1. orthorhombic Ca1 Hg2 S1 Se2 (Cmc21): r²SCAN+rVV10 V/N 29.6 Å³/atom
2. monoclinic As2 Mn1 S4 (C2/m): r²SCAN+rVV10 V/N 21.2 Å³/atom
3. AcGaN (R-3m): DFT (r2SCAN) V/N 21.1 Å³/atom
4. GdInO3 (Pnma): DFT (r2SCAN) V/N 13.2 Å³/atom; vs experiment: GdInO3 (P63cm): volume 14.27 Å³/atom (273 K, diffraction)
5. orthorhombic Cu1 Er2 Se1 (Cmcm): DFT (r2SCAN) V/N 22.0 Å³/atom
6. cubic Ho4 Sb3 Te1 (Pm-3m): r²SCAN+rVV10 V/N 28.7 Å³/atom
7. TeI3Cl (Pmn21): optB86b-vdW V/N 39.0 Å³/atom
8. tetragonal Mn5 Sn7 (I4mm): DFT (r2SCAN) V/N 21.2 Å³/atom
9. CaSiAs2 (I-42d): hybrid DFT (HSE06) V/N 24.2 Å³/atom
10. N1 Ti1: DFT (r2SCAN) V/N 9.5 Å³/atom; vs experiment: volume 9.51 Å³/atom (diffraction)
11. Co9Si4B2 (I-42m): DFT (r2SCAN) V/N 9.9 Å³/atom
12. GdCu4Ga (Cmmm): DFT (r2SCAN) V/N 15.2 Å³/atom